Simulation summary

PBE+D3 predicts that a (110)-oriented monoclinic AgPS<sub>3</sub> surface [C2/m] (5.7 Å thick) has a CBM depth below vacuum of 4.17 eV.
DFT (r2SCAN) predicts that Au substituting for Cu in Cu2Al3 [P-3m1] (1 in 12) has an electronic DOS in a window of about ±0.4 eV centered on the Fermi energy of 0.233 states/eV per atom.
DFT-PBE predicts that the (100) surface of PdNiSi2 [Pmn21] (8.5 Å film) has a WF of 4.70 eV.
revPBE predicts that a neutral Li interstitial (Li<sub>i</sub>) in tetragonal ZrOS (24 atoms per supercell, pure elements as reference) (remark: doubtful: it includes the strain energy of another functional's geometry) has a formation energy E<sub>f</sub> of 1.87 eV.
DFT-PBEsol gives a (110)-oriented orthorhombic NiCuZn<sub>2</sub> surface [Pmmm] (6.3 Å thick) a specific surface energy of 1.47 J/m2.
BLYP predicts that a (010)-oriented β-WP<sub>2</sub> surface (5.6 Å thick) has a WF of 4.74 eV.
DFT-PBEsol predicts that rhombohedral MgZnSn<sub>2</sub>O<sub>6</sub> [R3] has a theoretical density of 6.161 g cm⁻³, a mean nearest-neighbor separation of 2.038 Å, an a of 5.294 Å, a unit-cell edge length c of 14.10 Å and a mean separation ⟨d⟩ between tin and its 6 closest neighbors of 2.089 Å.
SevenNet-l3i5+D3(BJ) (machine-learned potential) predicts that monoclinic MgCdZnO<sub>3</sub> [P2<sub>1</sub>/m] has an E<sub>f</sub> of -1.71 eV atom⁻¹.
MS2 gives substitutional P on the Ge site (PGe) in wurtzite Si<sub>0.5</sub>Ge<sub>0.5</sub> (1 out of 24) (remark: doubtful: it includes the strain energy of another functional's geometry) a ΔE<sub>sub</sub> of 0.44 eV.
HSEsol predicts that a neutral Zn vacancy (site 4 of 6) in MgZn3O4 [P3m1] (48-atom cell) (remark: doubtful: the moment doesn't fit the electron count, so bands are partly filled on this k-mesh) has a calculated widest DOS gap near the Fermi level E<sub>F</sub> of 1.872 eV, a calculated E<sub>LUMO</sub> − E<sub>HOMO</sub> of 0.000 eV, a total spin magnetic moment of the cell of 0.516 μB and a maximum site-projected spin moment of 0.338 μB. Experiment gives Mg0.25Zn0.75O (alloy, wurtzite, P63mc) a band gap of 3.8 eV (film, 300 K, optical absorption).
rVV10 predicts that a neutral W-site vacancy (VW) (site 1 of 4) in monoclinic ordered WS<sub>1.25</sub>Se<sub>0.75</sub> [Cm] (24 atoms per supercell, pure elements as reference) (remark: doubtful: it includes the strain energy of another functional's geometry) has a formation energy E<sub>f</sub> of 4.73 eV.
DFT-PBE gives a (11-20)-oriented rhombohedral CoFe surface [R-3m] (8.9 Å thick) a WF of 4.18 eV.